{"compound": "rock salt MgO", "system": "(110) surface, d_slab = 6.0 Å", "method": "r2SCAN+D4", "ionization potential [eV]": 4.90, "lab value": "MgO (Fm-3m): ionisation energy 6.7 eV (MIES)"}
{"compound": "C2NbZr", "space_group": "No. 166", "system": "neutral V_Nb center, periodic cell with 28 atoms", "method": "LAK", "electronic DOS in a window of about ±0.4 eV centered on the Fermi energy [states/eV per atom]": 0.235}
{"compound": "Ag3Al", "space_group": "No. 139", "system": "(100) surface, d_slab = 4.0 Å", "method": "DFT (PBEsol)", "remark": "doubtful: the k-mesh, or the interpolation on it, may be too coarse", "electronic DOS in a window of about ±0.2 eV centered on the Fermi energy [states/eV per atom]": 0.384}
{"compound": "LiRbS", "space_group": "No. 129", "system": "Cl_S center, on 1 of 8 sublattice sites", "method": "DFT (PBEsol)", "average distance from the dopant site to its 4 nearest neighbors [angstrom]": 2.645, "relative variation of the volume per atom [%]": 42.53}
{"compound": "ordered Ge0.4Si0.6", "space_group": "No. 12", "system": "(001) surface, H-terminated 16.1 Å slab", "method": "HSE06@PBE", "ionization potential [eV]": 4.97}
{"compound": "ordered In0.5Ga0.5As0.75Sb0.25", "space_group": "No. 6", "system": "Cd_In center (next to 3 As and 1 Sb), on 1 of 8 sublattice sites", "method": "DFT (PBE)", "remark": "doubtful", "ΔE_sub [eV]": 0.42}
{"compound": "epsilon-Ti2N", "space_group": "P42/mnm", "system": "neutral H interstitial, 24-atom cell", "method": "DFT (PBEsol)", "maximum host-atom displacement [angstrom]": 0.020}
{"compound": "orthorhombic BaI2", "space_group": "Pnma", "system": "(001) surface, 21.7 Å film", "method": "HSE06@PBE", "computed band-gap energy [eV]": 4.44}
{"compound": "Ta3Si5Ge", "space_group": "C2", "method": "MACE-MPA-0 (machine-learned potential)", "bulk modulus B0 [GPa]": 237}
{"compound": "ordered Hf0.6Zr0.4C", "space_group": "No. 71", "system": "(010) surface, d_slab = 4.6 Å", "method": "SevenNet-l3i5 (machine-learned potential)", "surface formation energy [J/m2]": 1.66}
{"compound": "B2NbTi", "space_group": "No. 38", "method": "rev-vdW-DF2", "electronic DOS in a window of about ±0.4 eV centered on the Fermi energy [states/eV per atom]": 0.429}
{"compound": "O8Rb3Ta", "space_group": "No. 121", "system": "N_O center (site 1 of 2), on 1 of 16 sublattice sites", "method": "DFT-LDA", "cell parameter a [angstrom]": 6.957, "lattice constant c [angstrom]": 7.695, "mean dopant–nearest-neighbour distance [angstrom]": 1.368, "relative variation of the volume per atom [%]": 0.957}
{"compound": "ILi", "space_group": "No. 186", "system": "(10-10) surface, d_slab = 4.0 Å", "method": "HSE06 hybrid DFT", "computed band-gap energy [eV]": 5.70, "lab value": "ILi (P63mc): optical gap 6.12 eV (film, exciton spectrum)"}
{"compound": "AlN6Sc2Y3", "space_group": "No. 156", "system": "neutral V_N center (site 1 of 6), supercell size: 36 atoms, reference: pure elements", "method": "DFT (PBE)", "E_f [eV]": 2.47}
{"compound": "ordered Ta0.5Nb0.5Ga3", "space_group": "No. 12", "system": "neutral V_Ga center (next to 8 Ga, 2 Nb and 2 Ta), supercell size: 24 atoms, reference: pure elements", "method": "DFT (PBE)", "E_f [eV]": 0.94}
{"compound": "CuGaS2", "space_group": "No. 31", "system": "neutral V_Cu center, supercell size: 32 atoms, reference: pure elements", "method": "r2SCAN meta-GGA", "E_f [eV]": 0.47}
{"compound": "B1 CdO", "system": "(001) surface, d_slab = 11.6 Å", "method": "revPBE+D3(BJ)", "remark": "doubtful: it includes the strain energy of another functional's geometry", "surface formation energy [J/m2]": 0.95, "lab value": "CdO (Fm-3m): mean surface energy 0.5 J/m² (rough surface enthalpy from heat of dissolution of powder, heat of solution calorimetry)"}
{"compound": "Cd3Mg3S4Se8Zn6", "space_group": "No. 8", "method": "PET-MAD-S 1.6 (machine-learned potential)", "formation energy per atom [eV atom⁻¹]": -1.01}
{"compound": "NaSbSeTe", "space_group": "No. 160", "system": "(11-20) surface, d_slab = 6.3 Å", "method": "PBE+D3(BJ)", "EA [eV]": 3.97}
{"compound": "ordered Zr0.5Ti0.5SnS4", "space_group": "No. 3", "method": "MACE-MPA-0+D3(BJ) (machine-learned potential)", "V/N [Å^3/atom]": 21.5}
{"compound": "HfTiSiGeO8", "space_group": "I-4m2", "method": "MACE-MPA-0 (machine-learned potential)", "Debye temperature from elastic constants [K]": 526.8}
{"compound": "AlGa2N3", "space_group": "No. 186", "system": "neutral V_N center (next to 4 Ga), periodic cell with 48 atoms", "method": "HSEsol", "computed largest spacing between adjacent energy levels near the Fermi level [eV]": 2.196, "computed HOMO-LUMO energy gap ΔEHL [eV]": 0.000, "lab value": "AlGa2N3 (alloy, P63mc): band gap 4.09 eV (film, photoluminescence peak)"}
{"compound": "CdZn3O4", "space_group": "R3m", "method": "DFT (PBE)", "cell parameter a [angstrom]": 3.334, "lattice constant c [angstrom]": 33.34}
{"compound": "MnNiAlSi", "space_group": "F-43m", "method": "DFT (PBE)", "cell parameter a [angstrom]": 5.678, "density [g/cm³]": 6.122, "average nearest-neighbor distance [angstrom]": 2.459, "smallest interatomic separation [angstrom]": 2.459}
{"compound": "ordered PtGe0.5Si0.5", "space_group": "No. 11", "system": "(010) surface, d_slab = 5.5 Å", "method": "DFT (PBE)", "work function φ [eV]": 4.74}
{"compound": "ordered In0.4Ga0.2Al0.4As", "space_group": "No. 8", "method": "MACE-MPA-0 (machine-learned potential)", "lowest Γ-point phonon frequency excluding acoustic modes (imaginary reported as negative) [cm-1]": 51.57}
{"compound": "A15 IrTi3", "space_group": "No. 223", "system": "Pd_Ir center, on 1 of 8 sublattice sites", "method": "DFT (PBE)", "ΔE_sub [eV]": 0.87}
{"compound": "GaAlN2", "space_group": "Pmn21", "system": "(100) surface, 4.8 Å film", "method": "DFT (PBE)", "computed Eg^dir [eV]": 1.562}
{"compound": "cubic F2Sr", "space_group": "No. 225", "system": "(110) surface, d_slab = 8.2 Å", "method": "HSE06@PBE", "EA [eV]": 0.82}
{"compound": "Ba2O13Ti6", "space_group": "No. 12", "system": "Cl_O center (site 1 of 7), dopant: Cl, 7.69%", "method": "DFT-LDA", "remark": "doubtful", "electronic DOS in a window of about ±0.4 eV centered on the Fermi energy [states/eV per atom]": 0.277}
{"compound": "ordered In0.5Al0.5Se", "space_group": "No. 8", "method": "r2SCAN+D4", "computed largest spacing between adjacent energy levels near the Fermi level [eV]": 1.525, "computed HOMO-LUMO energy gap ΔEHL [eV]": 1.525}
{"compound": "FeO", "space_group": "No. 131", "system": "(101) surface, d_slab = 7.3 Å", "method": "revPBE", "remark": "not the ground state", "net magnetic moment μ [μB/atom]": 1.47}